NaNO2 (space group Imm2) by r²SCAN+D3 -> computed smallest valence-to-conduction band separation at the same k-point 3.00 eV [measured: optical gap 3.14 eV (293 K)]
L12 uranium trialuminide by revPBE -> spin contribution to the U magnetic moment 2.10 μB
tolbachite (cupric chloride) by PBE0 -> spin contribution to the Cu magnetic moment 0.65 μB [measured: ordered moment 0.5 μB (monoclinic layered, for Cu, 2 K, neutron powder diffraction)]
tetragonal silver indium diselenide by r2SCAN -> mean atomic volume 28.1 Å^3/atom [measured: volume 27.27 Å³/atom (diffraction)]
KTaO₃ (potassium tantalum oxide) (space group Pm3̄m) by LAK (remark: the highest polar mode's) -> transverse optical phonon frequency at the Γ point 527 cm⁻¹
skutterudite iridium triarsenide by BEEF-vdW -> elastic constant C33 235 GPa, elastic constant C44 77.2 GPa, elastic constant C66 77.2 GPa
AlAs (aluminium arsenide) by revPBE (remark: without LO-TO splitting) -> highest Γ-point phonon frequency 341 cm⁻¹ [measured: highest zone-centre phonon 363 cm⁻¹ (zinc blende, Raman)]
Mn3B4 (space group Immm) by PBE -> lattice parameter a 2.951 Å, b 2.980 Å, c-axis length 12.653 Å [measured: a = 2.96, b = 3.032, c = 12.86 Å (diffraction, on the paper's own axes)]
Eu₃S₄ (trieuropium tetrasulfide) (space group I4̄3d) by vdW-DF-cx -> enthalpy of formation -2.12 eV/atom
CuLa₃O₂S₃ (space group Pnma), r²SCAN-relaxed geometry by DD-RSH-CAM with spin-orbit coupling -> computed smallest valence-to-conduction band separation at the same k-point 2.15 eV
Co₂Na₇O₆ (space group C2/c) by r²SCANh (remark: in its own antiferromagnetic order) -> net magnetic moment μ 0.00 Bohr magnetons per atom
anglesite (PbSO4) (space group Pnma) by rev-vdW-DF2 -> mean atomic volume 13.4 Å^3/atom